Calculated properties

HgAg2I4 (I-42m); vdW-DF3-opt2; cell volume per atom: 36 Å³ per atom [experiment: HgAg2I4 (I-4): volume 36.01 Å³/atom (diffraction)]
HgZn2SSe2 (P3m1); LDA; E_form: -0.5 eV per atom
chalcopyrite CuInS2; SOGGA; cell volume per atom: 21 Å³ per atom [experiment: volume 21.20 Å³/atom (diffraction)]
Heusler MnCo2Si, +1% (001) biaxial strain; HSE; lowest zone-center optical phonon frequency (negative if imaginary): 265.5 cm-1
CsCa2TaO5 (Immm); r²SCAN (remark: without LO-TO splitting); highest phonon wavenumber at q = 0 (without LO–TO splitting): 726 cm-1
ordered CdS0.5Te0.5 (P-4m2); HSE; theoretical energy band gap: 1.4 eV
LiNbO3 (P4mm); LAK; E_form: -2.7 eV per atom [experiment: LiNbO3 (rhombohedral, R3c): formation enthalpy -1342 kJ/mol, or -2.782 eV/atom (powder, 298 K, oxide melt solution calorimetry with thermochemical cycle)]
HfAg2Zn (Fm-3m); HSE; D(E) averaged from about 0.2 eV below to about 0.2 eV above EF: 0.310 states/eV per atom; average Fermi velocity: 7.385 10⁵ m/s; GH: 28.09 GPa; VRH-averaged elastic modulus E: 78.01 GPa; C11: 126.5 GPa; C12: 111.9 GPa
A15 Ta3Au (Pm-3n); HSE12s; D(E) averaged from about 0.2 eV below to about 0.2 eV above EF: 1.132 states/eV per atom
YRuAl (P-6m2), on the lattice of YRuGa; HSE12s+SOC; D(E) averaged from about 0.2 eV below to about 0.2 eV above EF: 0.524 states/eV per atom; average Fermi velocity: 5.817 10⁵ m/s
TiBiS2 (P-6m2), strained +1.8% in shear between [11-20] and [0001]; GGA-PBEsol; lowest zone-center optical phonon frequency (negative if imaginary): 40.21 cm-1
VS2 (R-3m); HISS; magnetization M: 0.3 μB per atom
scheelite-type BaWO4 (I41/a), +2.4% shear strain between [110] and [001]; HSE; theoretical energy band gap: 6.4 eV
ordered Cd0.5Hg0.25Zn0.25S (R3m); BLYP; theoretical energy band gap: 0.7 eV
LiCd2GaS4 (I-42m); SG4 (remark: doubtful: it includes the strain energy of another functional's geometry); E_form: -0.8 eV per atom
MgHgCdS3 (Imm2), on the lattice of MgHgZnS3; HSE; theoretical energy band gap: 2.2 eV
NbMoB2 (Amm2); optB88-vdW; E_form: -0.6 eV per atom
ordered Ga0.75Al0.25P0.5As0.5 (Pmm2), pressurized to 1.5 GPa; r²SCAN+D3(BJ); lowest zone-center optical phonon frequency (negative if imaginary): 73.49 cm-1; average high-frequency dielectric constant: 9.417; static refractive index n(0) averaged over directions: 3.069
ordered TaSnS3.5Se0.5 (P3m1), ε = +1.5% along [11-20], all other strain components zero; MVS; D(E) averaged from about 0.4 eV below to about 0.4 eV above EF: 0.297 states/eV per atom
B4 ZnO; GGA-PBEsol; theoretical energy band gap: 0.7 eV [experiment: band gap 3.37 eV (300 K)]
Li3Sc3Ag3AlGa2 (Imm2); MACE-MPA-0 (machine-learned potential); K0: 71 GPa
ordered In0.2Ga0.8P0.6Sb0.4 (R3m), -1.5% (0001) biaxial strain; PET-OMAD-S+D3(BJ) (machine-learned potential) (remark: without LO-TO splitting); highest phonon wavenumber at q = 0 (without LO–TO splitting): 370 cm-1
ordered Al0.5Ga0.5N (R3m), +1.6% (0001) biaxial strain, out-of-plane dimension fixed; vdW-DF-C09; E_strain: 8.069 meV per atom; half-trace of the in-plane stress tensor (compression negative): 7.045 GPa
NSe2O (P-1); r²SCAN+D3(BJ); lowest zone-center optical phonon frequency (negative if imaginary): 38.75 cm-1
Sr2Rh3Sn (R-3m); r²SCAN; D(E) averaged from about 0.2 eV below to about 0.2 eV above EF: 0.530 states/eV per atom; polarization-averaged intraband plasma energy: 3.858 eV; basal-plane Drude plasma energy ħω_p: 3.485 eV; Drude ħω_p (c-axis component): 4.512 eV; direction-averaged ρλ: 16.45 10⁻¹⁶ Ω m²; resistivity–mean free path product in the basal plane: 19.41 10⁻¹⁶ Ω m²
Ge7C (Amm2), +1.6% (001) biaxial strain; PET-MAD-S 1.6 (machine-learned potential); E_strain: 4.094 meV per atom; half-trace of the in-plane stress tensor (compression negative): 2.026 GPa
ZnHfO3 (R-3); r²SCAN; static relative permittivity: 20
ordered Cd0.8Hg0.2S0.2Se0.8 (R3m), -0.8% (0001) biaxial strain; HSE; theoretical smallest direct gap: 0.951 eV; E_strain: 1.031 meV per atom; half-trace of the in-plane stress tensor (compression negative): -0.731 GPa
SiC (Imm2); GLLB-SC; theoretical energy band gap: 1.2 eV [experiment: SiC (6H): band gap 3.0 eV (indirect, approximate)]
CdO (P3m1); PET-MAD-S 1.6 (machine-learned potential); cell volume per atom: 16 Å³ per atom [experiment: CdO (Fm-3m): volume 12.95 Å³/atom (diffraction)]
WTlOIBr3 (Cm); HSE; theoretical energy band gap: 0.0 eV
HfTaAl2 (P4/mmm); PET-OMat-S (machine-learned potential); E_form: -0.3 eV per atom